Calculated properties

We ran DFT-PBEsol on cubic Al₃As₄Ga in P4̄3m and found that its atomic volume is 22.8 Å³/atom.

We ran DFT-PBEsol on Sc5InN6 in P2/m and found that its atomic volume is 11.4 Å³/atom.

When tetragonal Cd₂Cu₂N in P4/mmm is calculated with PET-OMat-S (machine-learned potential), the atomic volume is 16.3 Å³/atom.

We ran DFT-PBE on cubic boron nitride in F4̄3m (+1.5% (111) biaxial strain) and found that its atomic volume is 6.1 Å³/atom. Experimentally, unstrained BN (F-43m) has a volume of 5.91 Å³/atom (diffraction).